Computed values

When In$_2$Ga$_2$Sb$_3$As (space group P3m1) (-1.5% (0001) biaxial strain) is calculated with DFT-PBEsol (remark: without LO-TO splitting), the highest phonon wavenumber at q = 0 (without LO–TO splitting) is 217 cm-1.

We ran DFT-r2SCAN on NaLi2Se3S6 (space group Imm2) and found that its ρ$_{calc}$ is 2.909 g/cm^3, its average nearest-neighbor distance ⟨d$_{NN}$⟩ is 2.297 angstrom, its lattice parameter along the a axis is 6.883 angstrom, its length of lattice vector b is 10.57 angstrom, its cell parameter along the c axis is 7.315 angstrom and its mean nearest-neighbour distance of Se is 2.138 angstrom.

When LaPt4Zn2 (space group I4/mmm) is calculated with PET-OMat-S (machine-learned potential), the bulk modulus B is 136 GPa.

We ran DFT-PBEsol on Ba$_2$Fe$_2$OS$_2$F$_2$ (space group I4/mmm) and found that its E$_{form}$ is -2.1 eV/atom.

We ran DFT-r2SCAN on Ba$_2$HfS$_4$ (space group I4/mmm) (-1.5% (001) biaxial strain) (remark: doubtful) and found that its average electronic part of the relative permittivity is 6.223 and its isotropically averaged refractive index n(λ → ∞) is 2.495.

When Cs$_2$Al$_2$Se$_3$S (space group Pm) is calculated with DFT-r2SCAN, the highest zone-center phonon frequency of the computed cell is 479.8 cm-1 and the CsAlS$_2$–CsAlSe$_2$ mixing energy (Ama2 endmembers as reference) is -3.150 meV per atom.

When RbBTiO$_4$ (space group F$\bar{4}$3m) is calculated with DFT-PBEsol, the Debye temperature derived from elastic moduli is 516.4 K.

We ran DFT-HSE06 on platinum ditelluride (space group P$\bar{3}$m1) (under uniaxial strain of -0.5% in the [11$\bar{2}$0] direction) and found that its mean atomic volume is 25 Å^3/atom. In experiments on unstrained PtTe2 (P-3m1), the volume is 24.43 Å³/atom (diffraction).

We ran HISS on Ru$_6$ZnSi (space group P4/mmm) (same cell size and shape as Fe$_6$ZnSi) (remark: without LO-TO splitting) and found that its highest phonon wavenumber at q = 0 (without LO–TO splitting) is 328 cm-1.

We ran optB88-vdW on NbRuMo$_4$ (space group Cmm2) and found that its density of states within about 0.2 eV of the Fermi energy is 1.023 states/eV per atom.

When BaAuZn$_2$ (space group R$\bar{3}$m) is calculated with DFT-r2SCAN (remark: doubtful), the electron-phonon resistivity at 300 K is 93 uOhm cm.

When ThCr2Si2-type SrCo$_2$Si$_2$ (space group I4/mmm) is calculated with DFT-r2SCAN, the mean atomic volume is 17 Å^3/atom.

We ran TASK on Cu$_2$Zn$_4$AlSi (space group P$\bar{6}$m2) and found that its density of states within about 0.2 eV of the Fermi energy is 0.247 states/eV per atom.

We ran PET-OMAD-S (machine-learned potential) on In$_4$AlP$_4$As (space group Imm2) and found that its Voigt–Reuss–Hill shear modulus is 30.68 GPa, its isotropic Young's modulus in the Voigt–Reuss–Hill (VRH) scheme is 79.53 GPa, its Voigt-Reuss-Hill Poisson ratio ν$_{VRH}$ is 0.296, its hardness (Vickers, empirical estimate) is 4.633 GPa, its polycrystalline longitudinal sound velocity is 4.807 km/s and its isotropic aggregate V$_S$ is 2.588 km/s.

We ran DFT-r2SCAN on Pt2CuAl3 (space group P4/mmm) and found that its density of states within about 0.4 eV of the Fermi energy is 0.272 states/eV per atom and its highest zone-center phonon frequency of the computed cell is 343.6 cm-1.

When RbKCa2Sb2 (space group P4mm) is calculated with rSCAN, the electron effective mass is 0.68 m_0.